Calculated properties

[AM05] wurtzite InN [P63mc]: volume per atom = 16 Å^3/atom; vs expt.: volume 15.39 Å³/atom (diffraction)
[SevenNet-l3i5 (machine-learned potential)] K2SeO [P63mc] (remark: doubtful: it relaxed to a cell whose proportions differ from the given one's by over 8%): volume per atom = 26 Å^3/atom
[WC] Ti [P6/mmm]: volume per atom = 17 Å^3/atom; vs expt.: Ti (P63/mmc): volume 17.66 Å³/atom (diffraction)
[GFN1-xTB (tight binding)] α-Ga2O3 [R-3c], -1.2% uniaxial strain along [0001]: volume per atom = 10 Å^3/atom; vs expt.: unstrained Ga2O3 (C2/m): volume 10.44 Å³/atom (273 K, diffraction)
[SevenNet-0 (machine-learned potential)] ordered W0.6Mo0.4C [Cm]: volume per atom = 11 Å^3/atom
[PET-OMAD-S (machine-learned potential)] WSnO4 [Pnna], -1% biaxial strain in the (100) plane: volume per atom = 13 Å^3/atom; vs expt.: unstrained WSnO4 (Pnna): volume 13.65 Å³/atom (diffraction)
[PBEsol] tin lead silicide (Sn5Pb7Si4) [P3m1]: volume per atom = 33 Å^3/atom
[MACE-MPA-0+D3(BJ) (machine-learned potential)] AsNbO4 [Pmn21], uniaxial strain ε = +2.4% along [001]: volume per atom = 16 Å^3/atom
[PBE] ordered ZrGe0.5Si0.5O4 [Cmm2]: volume per atom = 11 Å^3/atom
[PET-OMat-S (machine-learned potential)] ordered Ta3Sn0.5Ge0.5 [Pm-3], (001) in-plane biaxial strain of +0.5%: volume per atom = 18 Å^3/atom
[MACE-MPA-0 (machine-learned potential)] bismuth scandium oxide (BiScO3) [R3m]: volume per atom = 15 Å^3/atom; vs expt.: BiScO3 (C2): volume 13.73 Å³/atom (diffraction)
[PBE+D3(BJ)] Ti2N2ClBr [Pmm2], -0.75% biaxial strain in the (001) plane: volume per atom = 17 Å^3/atom
[MACE-MPA-0+D3(BJ) (machine-learned potential)] HfSSe [P63mc]: volume per atom = 23 Å^3/atom
[PET-OMAD-S (machine-learned potential)] cubic BaZrO3 [Pm-3m]: volume per atom = 15 Å^3/atom; vs expt.: volume 14.73 Å³/atom (diffraction)
[LDA] GaSiGe2 [P1], P1 ordered phase, 50% dissimilar pairs: volume per atom = 17 Å^3/atom
[r²SCAN] silver barium fluoride (AgBaF3) [Pm-3m]: volume per atom = 18 Å^3/atom
[PBE+D3(BJ)] TaWS4 [P-6m2], -2% biaxial strain in the (0001) plane: volume per atom = 17 Å^3/atom
[r²SCAN] strontium palladium oxide (Sr2PdO3) [Immm], (100) in-plane biaxial strain of +0.75%: volume per atom = 15 Å^3/atom; vs expt.: unstrained Sr2PdO3 (Immm): volume 15.05 Å³/atom (diffraction)
[WC] cobalt zinc carbide (Co3ZnC) [Pm-3m]: volume per atom = 10 Å^3/atom
[PW91] NiSi2 [Fm-3m], at 3 GPa: volume per atom = 13 Å^3/atom; vs expt.: NiSi2 (Fm-3m) at ambient pressure: volume 13.17 Å³/atom (diffraction)
[CHGNet 0.3.0 (machine-learned potential)] B20 RuGe: volume per atom = 14 Å^3/atom
[PBE] Hf2Au [I4/mmm]: volume per atom = 21 Å^3/atom; vs expt.: volume 20.19 Å³/atom (diffraction)
[LDA] Cs2SnI6 [Fm-3m], +1% uniaxial strain along [001]: volume per atom = 41 Å^3/atom; vs expt.: unstrained Cs2SnI6 (Fm-3m): volume 43.67 Å³/atom (293 K, diffraction)
[LDA] intermetallic ZrGa [Pnma]: volume per atom = 18 Å^3/atom; vs expt.: ZrGa (I41/amd): volume 19.20 Å³/atom (diffraction)
[Stillinger-Weber (force field)] ordered Cd0.5Zn0.5S [P-4m2], (001) in-plane biaxial strain of -4.5%: volume per atom = 21 Å^3/atom
[PBEsol] CaPCl [I4mm]: volume per atom = 28 Å^3/atom
[rVV10] molybdenum zirconium vanadium selenide (Mo2ZrVSe8) [P-3m1]: volume per atom = 22 Å^3/atom
[SevenNet-l3i5 (machine-learned potential)] platinum nickel silicide (PtNi3Si4) [Pm]: volume per atom = 13 Å^3/atom
[PET-MAD-S 1.6 (machine-learned potential)] ordered Mg0.4Cd0.2Hg0.4Te [I-4m2], (110) in-plane biaxial strain of -1.5%: volume per atom = 34 Å^3/atom
[vdW-DF2] hafnium oxide (HfO2) [P42/nmc], uniaxial strain ε = +0.8% along [100]: volume per atom = 12 Å^3/atom; vs expt.: unstrained HfO2 (P21/c): volume 11.53 Å³/atom (diffraction)
[PBE+D3] cubic BSb: volume per atom = 18 Å^3/atom
[PBE] Ag2PbGeS4 [C2/m]: volume per atom = 20 Å^3/atom